Fe$_{2}$O$_{4}$Sr (Pnma) was studied in r2SCAN, where its shear modulus equals 84 GPa and its Young's modulus equals 217 GPa.
Within r2SCAN, AlB$_{8}$Mg$_{2}$Zr (P6/mmm) is found to have a shear modulus of 137 GPa and a Young's modulus of 327 GPa.
sodium hexafluoroaluminate (R3) was studied in r2SCAN, where its shear modulus equals 28 GPa and its Young's modulus equals 71 GPa. As measured, Na3AlF6 (P21/c) has a shear modulus of 27 GPa (polycrystal, 99.5% dense, resonance frequency and static compression) and a Young's modulus of 68 GPa (polycrystal, 99.5% dense, resonance frequency and static compression).
H$_{4}$Na$_{4}$Rh (I4/m) was studied in r2SCAN, where its shear modulus equals 12 GPa and its Young's modulus equals 31 GPa.